[MACE-MPA-0 (machine-learned potential)] T-phase NbAgO3: energy relative to the Pm-3m structure = -16.72 meV/atom
[SevenNet-0 (machine-learned potential)] ZrPbO3 (Amm2, orthorhombic): energy relative to the Pm-3m structure = -51.10 meV/atom
[LDA] cubic ZrBaO3, initial space group Amm2: energy relative to the Pm-3m structure = 0.00 meV/atom, Poisson's ratio (Hill average) = 0.253, longitudinal speed of sound in a polycrystal = 6.995 km/s, transverse speed of sound in a polycrystal = 4.025 km/s, elastic Debye temperature = 547.9 K [experimental value: Poisson's ratio = 0.237 (polycrystal, 96% dense, 298 K), Debye temperature = 544 K (from elastic constants, ultrasonic pulse echo)]
[LAK] ZrSrO3 (R3m, rhombohedral): energy relative to the Pm-3m structure = -1.74 meV/atom
[rSCAN] orthorhombic TiBaO3 (remark: doubtful: it includes the strain energy of another functional's geometry): energy relative to the Pm-3m structure = -1.75 meV/atom
[GGA-PBE] AlYO3 (R-3c, rhombohedral) (remark: doubtful: it includes the strain energy of another functional's geometry): energy relative to the Pm-3m structure = -103.3 meV/atom
[r²SCAN] HfPbO3 (P4mm, tetragonal): energy relative to the Pm-3m structure = -30.44 meV/atom
[r²SCAN] wurtzite GaSb (P63mc, hexagonal), initially wurtzite: energy relative to the Pm-3m structure = -488.7 meV/atom
[GGA-PBEsol] AlLaO3 (Imma, orthorhombic): energy relative to the Pm-3m structure = -5.43 meV/atom
[LDA] bcc Sb (remark: doubtful: it includes the strain energy of another functional's geometry): energy relative to the Pm-3m structure = 146.9 meV/atom
[MACE-MPA-0+D3(BJ) (machine-learned potential)] rhombohedral LaGaO3 (R-3c), started as R3c: energy relative to the Pm-3m structure = -53.15 meV/atom